Q: What does HSE12 give for Rh$_4$CrTi$_5$ (110) in P4/mmm (d$_{slab}$ = 4.2 Å)?
A: The work function Φ is 4.11 eV.

Task: estimate the DFT-r2SCAN result for AlB2-type CrB$_2$.
Answer: electronic DOS in a window of about ±0.4 eV centered on the Fermi energy 0.396 states/eV per atom, spin polarization P close to the Fermi level 63.10 % and largest atomic spin magnetic moment 2.060 Bohr magnetons
When CrB2 (P6/mmm) is measured, the ordered moment is 0.5 μB (for Cr, in a cycloidal order, by neutron scattering, on a very thin sample).

Q: What does DFT-PBEsol give for AgInSeTe in R3m?
A: The elastic constant C$_{13}$ is 34.46 GPa, the elastic constant C$_{33}$ is 67.02 GPa, the elastic constant C$_{44}$ is 10.76 GPa, the Poisson's ratio (Voigt–Reuss–Hill average) is 0.410, the polycrystalline longitudinal sound velocity is 3.203 km s⁻¹ and the polycrystalline shear wave velocity is 1.252 km s⁻¹.

Task: estimate the DFT-PBEsol result for CoTa$_8$ in I4/mmm.
Answer: volume 16.8 A^3/atom

Task: estimate the DFT-HSE06 result for Ga$_4$Cu$_2$YCa (010) in Amm2 (d$_{slab}$ = 10.6 Å).
Answer: theoretical E$_{gap}$ 0.00 eV

Task: estimate the DFT-HSE06 result for a (10$\bar{1}$0)-oriented slab of Al$_3$Ni$_2$CoZr$_3$ (film thickness ~12 Å, plane indexed on the ordered lattice, Pt replacing the outermost Ni atoms).
Answer: theoretical E$_{gap}$ 0.00 eV

Q: What does DFT-r2SCAN give for a neutral Hf interstitial in HfTiN in C2/m (36-atom cell)?
A: The maximum change in position of a host atom is 0.271 Å.

Task: estimate the DFT-PBEsol result for Co substituting for Ru in MgRuFeP2 in I-4m2 (1 in 5).
Answer: substitution energy -0.23 eV

Task: estimate the DFT-HSE06 result for HfO$_2$ (100) in Pmn2$_1$ (d$_{slab}$ = 3.4 Å).
Answer: E$_{surf}$ 1.25 J m-2

Task: estimate the DFT-PBEsol result for a neutral Sn antisite on the Ir site (4-fold site) in SnGaIr$_2$Ba in P4/nmm (vs. pure elements, 30 atoms/cell).
Answer: formation energy 0.79 eV

Task: estimate the DFT-PBEsol result for EuRhAl4Ge2 in P4/mmm.
Answer: lattice parameter a 4.178 Å, cell length c 8.341 Å, ρ 5.793 g/cc, mean nearest-neighbor separation 2.573 Å and average nearest-neighbor distance around Ge (CN = 5) 2.582 Å

Task: estimate the DFT-HSE06 result for P at the C position (site 1 of 2) in Ti$_2$CN in P$\bar{1}$ (substitution level 1/6).
Answer: electronic DOS in a window of about ±0.4 eV centered on the Fermi energy 0.269 states/eV per atom

Q: What does v2-sregTM give for Pb at the Al position (next to 6 Al and 8 Fe) in Al$_3$NiFe$_2$ in P4/mmm (substitution level 1/12)?
A: The electronic DOS in a window of about ±0.4 eV centered on the Fermi energy is 0.794 states/eV per atom, the spin polarization P close to the Fermi level is -20.56 % and the largest atomic spin magnetic moment is 0.185 Bohr magnetons.

Q: What does DFT-PBEsol give for an isolated sheet of Mn$_2$CdBr$_6$?
A: The IP is 5.95 eV.

Q: What does DFT (LDA) give for a (100)-oriented slab of ZrMgSb (film thickness ~11 Å, plane indexed on the ordered lattice, Cd replacing the outermost Mg atoms)?
A: The theoretical E$_{gap}$ is 0.00 eV.

Q: What does N12 give for Pt$_2$Cu$_2$Ag$_3$ in Fmmm?
A: The electronic DOS in a window of about ±0.4 eV centered on the Fermi energy is 0.385 states/eV per atom.

Task: estimate the r2SCAN-L result for Mg substituting for Si in BaSi2 in P6/mmm (1 in 24) (remark: doubtful: it includes the strain energy of another functional's geometry).
Answer: substitution energy -0.40 eV

Q: What does DFT-PBEsol give for a (110)-oriented slab of Cr$_2$W$_6$V$_3$ (film thickness ~8 Å, plane indexed on the ordered lattice, Fe replacing the outermost Cr atoms)?
A: The electronic DOS in a window of about ±0.2 eV centered on the Fermi energy is 0.864 states/eV per atom, the spin polarization P close to the Fermi level is 0.18 % and the largest atomic spin magnetic moment is 2.131 Bohr magnetons.

Task: estimate the DFT-HSE06 result for Ni at the Ir position in A15 IrNb$_3$ (substitution level 1/8).
Answer: substitution energy 2.24 eV

Q: What does PET-OMat-S (machine-learned potential) give for TiHfGe in P$\bar{6}$2m?
A: The E$_f$ is -0.67 eV atom⁻¹.

Task: estimate the DFT-HSE06 result for AgCo$_3$ (11$\bar{2}$0) in P$\bar{6}$m2 (d$_{slab}$ = 6.4 Å).
Answer: electronic DOS in a window of about ±0.2 eV centered on the Fermi energy 0.260 states/eV per atom, spin polarization P close to the Fermi level -27.07 % and largest atomic spin magnetic moment 2.137 Bohr magnetons

Q: What does DFT-PBEsol give for Ni2In3Sn in Pn-3m?
A: The volume is 19.2 A^3/atom.

Q: What does vdW-DF give for a neutral N-site vacancy in cristobalite-type PNO in I2$_1$2$_1$2$_1$ (vs. pure elements, 48 atoms/cell) (remark: doubtful: it includes the strain energy of another functional's geometry)?
A: The formation energy is 2.40 eV.

Task: estimate the r2SCAN+D3(BJ) result for the neutral vanadium self-interstitial in VNbI$_6$ in P$\bar{3}$1m (vs. pure elements, 24 atoms/cell).
Answer: formation energy -0.63 eV